KAuF6 (R-3): calculated and measured properties

Lattice constant c: expt.: 7.315 Å (single crystal, 200 K, single-crystal XRD) | calculated: DFT-r2SCAN 7.269 Å
Lattice constant a: expt.: 7.496 Å (single crystal, 200 K, single-crystal XRD) | calculated: DFT-r2SCAN 7.461 Å